First-principles data

cubic AlGa3N4 (No. 215), constrained to the Sc3AlN4 lattice; HSE06; computed bandgap 2.2 eV; vs observed: Al0.25Ga0.75N (alloy): optical gap = 4.2 eV (film, nanostructure, 10 K, approximate absorption edge, waveguide layer in GaN quantum dot heterostructure, photoluminescence excitation)
triclinic ScAlB2N4 (No. 1), P1 ordering, 56% unlike pairs; LDA (remark: doubtful: the cells may differ in a second way, such as a distortion that only some of them made, so their differences needn't come from the stated change); computed bandgap 2.0 eV
tetragonal FeAuGa2 (No. 123); SCAN; computed bandgap 0.0 eV
TiCd (P4/nmm); PBEsol; computed bandgap 0.0 eV
tetragonal NaBiSSe (No. 109); HSE06@PBE (remark: doubtful: the k-points may have missed a band edge, or a crossing of bands); computed bandgap 1.1 eV
rhombohedral Mg2Zn5O7 (No. 160), at p = 4 GPa; LDA; computed bandgap 1.0 eV
monoclinic Ti4GeSi7 (No. 5), +3% [001] uniaxial strain, lateral dimensions fixed; LDA; computed bandgap 0.0 eV
tetragonal Hf3Ti2O10 (No. 139); rSCAN; computed bandgap 1.7 eV
triclinic Re2Se4Cl5 (No. 1); HSE06@PBE; computed bandgap 1.5 eV
trigonal Hf3Zr2S10 (No. 164); HSE06@PBE; computed bandgap 1.7 eV
Sr2OF2 (Cmmm); r²SCAN; computed bandgap 3.3 eV
MnBiSbTe4, freestanding sheet, strained +1.2% along both in-plane axes; HSE06; computed bandgap 1.0 eV
tetragonal CrMoO6 (No. 123), at p = 7.5 GPa; PBEsol (remark: doubtful); computed bandgap 0.0 eV
tetragonal InAlSb2 (No. 122); HSE06; computed bandgap 1.2 eV
Mo2S2TeSe (P3m1); HSE06@PBE; computed bandgap 0.8 eV
MgS (P63mc), +1.2% biaxial strain in the (0001) plane; WC; computed bandgap 3.3 eV
tetragonal Cs2Sn2Cl3Br3 (No. 99), uniaxial [100] strain of +0.8%; HSE06@PBE; computed bandgap 1.1 eV; vs observed: unstrained CsSnCl1.5Br1.5 (alloy, Pm-3m): band gap = 2.26 eV (diffuse reflectance)
NaLiNb2O6 (R3); HSE06@PBE; computed bandgap 5.1 eV
1T-TiSe2 (P-3m1), -2.4% biaxial strain in the (0001) plane; LDA; computed bandgap 0.0 eV; vs observed: unstrained TiSe2 (1T, normal state (1x1x1), P-3m1): band gap = 0.07 eV (300 K, earlier equilibrium experiments)
beta-quartz germania; HSE06@PBE; computed bandgap 4.8 eV; vs observed: GeO2 (rutile, P42/mnm): band gap = 4.68 eV
tetragonal Na2CdSnO4 (No. 119), at p = 3 GPa; rev-vdW-DF2; computed bandgap 1.0 eV
KNbO3 (Amm2), started as Amm2; r²SCAN; computed bandgap 2.6 eV
TlAsGe2N4 (I-4); LDA; computed bandgap 0.0 eV
monoclinic PZT 50/50 (Pb2ZrTiO6) (No. 8); BLYP; computed bandgap 2.9 eV